Simulation summary

K2NiCl4 (No. 123) / MS-B86bl / average volume per atom: 32 Å^3/atom
Al4GeO8 (C2/m), -2% uniaxial strain along [100] / rigid-ion Morse (force field) / average volume per atom: 9 Å^3/atom
CdHgTe2 (P-4m2), 4 + 4 superlattice / PET-MAD-S 1.6 (machine-learned potential) / average volume per atom: 35 Å^3/atom
V6Ge2P (No. 189) / PET-OMat-S (machine-learned potential) / average volume per atom: 14 Å^3/atom
Ir4P4Te3S (No. 146), -3% biaxial strain in the (0001) plane / MACE-MPA-0 (machine-learned potential) / average volume per atom: 17 Å^3/atom
Cd2SnSiAs4 (No. 82) / DFT-HSE06 / average volume per atom: 26 Å^3/atom
Li3CoNi5Ge3 (No. 44) / PET-OMat-S (machine-learned potential) / average volume per atom: 11 Å^3/atom
NbPSe (Immm) / optB88-vdW / average volume per atom: 18 Å^3/atom; vs measured: volume = 17.15 Å³/atom (diffraction)
MgCd2ZnS4 (No. 6) / PBE0-1/3 / average volume per atom: 23 Å^3/atom
TiTa2Si2 (No. 127) / DFT-r2SCAN / average volume per atom: 15 Å^3/atom
Sr3STe2 (No. 139) / DFT-r2SCAN / average volume per atom: 35 Å^3/atom
LaHf2Zn (No. 123) / DFT-r2SCAN / average volume per atom: 23 Å^3/atom
RhAl3 (No. 63) / DFT-HSE06 / average volume per atom: 14 Å^3/atom
RuIn2 (No. 70), at 3 GPa / DFT (LDA) / average volume per atom: 17 Å^3/atom
Ga2BN2P (No. 44) / PET-OMat-S (machine-learned potential) / average volume per atom: 12 Å^3/atom
In2BP3 (I-4m2) / DFT-PBEsol / average volume per atom: 20 Å^3/atom
Sc4YN5 (No. 87) / DFT-r2SCAN / average volume per atom: 12 Å^3/atom
Sc3Co2PdAg3Zn3 (No. 44) / DFT-r2SCAN / average volume per atom: 16 Å^3/atom
AuBiOSe (Cmme) / MACE-MPA-0 (machine-learned potential) / average volume per atom: 20 Å^3/atom
Zr2Ti2GeSi (No. 99), +1% biaxial strain in the (001) plane / rVV10 / average volume per atom: 18 Å^3/atom
HfVW2 (F-43m) / DFT (LDA) / average volume per atom: 16 Å^3/atom
Ge2C (No. 119) / DFT-HSE06 / average volume per atom: 15 Å^3/atom
cesium azide (CsN3) (No. 123) / DFT-HSE06 / average volume per atom: 23 Å^3/atom
InTlSe2 (No. 160) / AM05 / average volume per atom: 27 Å^3/atom; vs measured: InTlSe2 (I4/mcm): volume = 27.77 Å³/atom (diffraction)
MoPt2Au (No. 123) / DFT-HSE06 / average volume per atom: 16 Å^3/atom
Ag2WS4 (I-42m) / r2SCAN+rVV10 / average volume per atom: 24 Å^3/atom
Ga2Al4N3As3 (No. 8), -0.8% uniaxial strain along [100] / DFT (LDA) / average volume per atom: 16 Å^3/atom
magnesium hexafluorotitanate (MgTiF6) (No. 225) / TM / average volume per atom: 14 Å^3/atom
Na4Ag2PSb (No. 38) / optB88-vdW / average volume per atom: 24 Å^3/atom
HfV2S3Se3 (No. 156) / rVV10 / average volume per atom: 21 Å^3/atom
Ti3Ru2In3 (No. 189) / DFT-PBEsol / average volume per atom: 17 Å^3/atom
ordered Sn0.5Ge0.5 (No. 187) / DFT-PBEsol / average volume per atom: 29 Å^3/atom